- Co18 Cu11 Ir1 Ni14 (space group #160): r2SCAN meta-GGA (remark: the magnetic order is undecided) largest atomic moment 2.01 μB, magnetisation 1.04 T, size of the spin polarisation at Fermi level 56 %, lead of parallel spins over the best other order 0.0 meV per magnetic atom
- YPd6O8 (space group Fm-3m): r2SCAN meta-GGA (remark: the magnetic order is undecided) largest atomic moment 0.07 μB, magnetisation 0.04 T, size of the spin polarisation at Fermi level 42 %, lead of parallel spins over the best other order 1 meV per magnetic atom
- Co3Ge (space group P63/mmc): r2SCAN meta-GGA (remark: the magnetic order is undecided) largest atomic moment 1.56 μB, magnetisation 1.13 T, size of the spin polarisation at Fermi level 52 %, lead of parallel spins over the best other order 1.4 meV per magnetic atom
- NiPd4 (space group I4/m): r2SCAN meta-GGA largest atomic moment 1.24 μB, magnetisation 0.40 T, size of the spin polarisation at Fermi level 75 %, lead of parallel spins over the best other order 69 meV per magnetic atom
- Bi6 N8 O32 Tc1 Th1 (space group #8): r²SCAN+rVV10 (remark: the magnetic order is undecided) largest atomic moment 3.48 μB, magnetisation 0.09 T, lead of parallel spins over the best other order 0.0 meV per magnetic atom
- As3 Ca2 Sr3 (space group #193): r²SCANh (remark: the magnetic order is undecided) largest atomic moment 0.06 μB, magnetisation 0.05 T
- copper iron sulfide (CuFeS₂) (space group #26): r2SCAN meta-GGA largest atomic moment 3.36 μB, magnetisation 0.00 T, lead of parallel spins over the best other order -415 meV per magnetic atom [lab value: CuFeS2 (chalcopyrite, tetragonal, I-42d): ordered moment = 3.85 μB (for Fe, powder neutron diffraction)]
- Ga2 O12 Sr3 V3 (space group #230): r2SCAN meta-GGA largest atomic moment 0.74 μB, magnetisation 0.14 T, lead of parallel spins over the best other order 1 meV per magnetic atom
- Ti8O15 (space group C2/m): r2SCAN meta-GGA largest atomic moment 0.26 μB, magnetisation 0.00 T, lead of parallel spins over the best other order -21 meV per magnetic atom
- K1 O2 Sc9 Zr4 (space group #187): r2SCAN meta-GGA (remark: the magnetic order is undecided) largest atomic moment 0.49 μB, magnetisation 0.10 T, size of the spin polarisation at Fermi level 16 %, lead of parallel spins over the best other order 0.0 meV per magnetic atom
- Co2 Mo1 O7 Te1 (space group #146): r²SCAN+U+rVV10 (remark: the magnetic order is undecided) largest atomic moment 2.59 μB, magnetisation 0.44 T, lead of parallel spins over the best other order 0.0 meV per magnetic atom
- Al4 Ce1 Cu3 O12 (space group #204): r2SCAN meta-GGA (remark: the magnetic order is undecided) largest atomic moment 0.23 μB, magnetisation 0.06 T, size of the spin polarisation at Fermi level 100 %, lead of parallel spins over the best other order 1 meV per magnetic atom
- Ca2 Li1 Rh2 (space group #71): r2SCAN meta-GGA largest atomic moment 0.52 μB, magnetisation 0.00 T, size of the spin polarisation at Fermi level 0.00 %, lead of parallel spins over the best other order -8 meV per magnetic atom
- Al3 Fe1 Nb2 (space group #63): r2SCAN meta-GGA largest atomic moment 2.43 μB, magnetisation 0.34 T, size of the spin polarisation at Fermi level 18 %, lead of parallel spins over the best other order 29 meV per magnetic atom
- Na2CaMn2V2SiO12 (space group I41/acd): r2SCAN meta-GGA largest atomic moment 3.24 μB, magnetisation 0.00 T, lead of parallel spins over the best other order -6 meV per magnetic atom
- Co2 O6 Sb1 Ta1 (space group #146): r²SCAN+U+rVV10 largest atomic moment 2.62 μB, magnetisation 0.00 T, lead of parallel spins over the best other order -2 meV per magnetic atom
- Mn1 O16 Rb3 Rh2 Sn5 (space group #2): r2SCAN meta-GGA largest atomic moment 3.30 μB, magnetisation 0.00 T, lead of parallel spins over the best other order -3 meV per magnetic atom
- Cr2 O7 Ti2 (space group #14): r²SCAN+U largest atomic moment 2.32 μB, magnetisation 0.00 T, lead of parallel spins over the best other order -6 meV per magnetic atom
- Ge1 O4 V1 (space group #109): r²SCAN+U largest atomic moment 0.82 μB, magnetisation 0.00 T, lead of parallel spins over the best other order -2 meV per magnetic atom
- Bi1 Na6 S2 (space group #164): r²SCAN+rVV10 (remark: the magnetic order is undecided) largest atomic moment 0.09 μB, magnetisation 0.01 T, size of the spin polarisation at Fermi level 3 %, lead of parallel spins over the best other order 0.0 meV per magnetic atom
- iron(III) tellurite (Fe₂(TeO₃)₃) (space group #62): r2SCAN meta-GGA largest atomic moment 3.86 μB, magnetisation 0.00 T, lead of parallel spins over the best other order -102.9 meV per magnetic atom [lab value: Fe2(TeO3)3 (phase not stated): ordered moment = 4.6 μB (for Fe, helical structure, plane normal along c, neutron diffraction)]
- Ir1 Ni2 O8 Pt1 (space group #65): r2SCAN meta-GGA largest atomic moment 1.46 μB, magnetisation 0.00 T, size of the spin polarisation at Fermi level 0.00 %, lead of parallel spins over the best other order -6.9 meV per magnetic atom
- Mn3 Pb1 Pd6 (space group #123): r2SCAN meta-GGA largest atomic moment 4.10 μB, size of the spin polarisation at Fermi level 35 %, lead of parallel spins over the best other order -174 meV per magnetic atom
- La7 Ni8 O32 Sc1 (space group #1): r²SCAN+U largest atomic moment 0.97 μB, magnetisation 0.00 T, lead of parallel spins over the best other order -5.1 meV per magnetic atom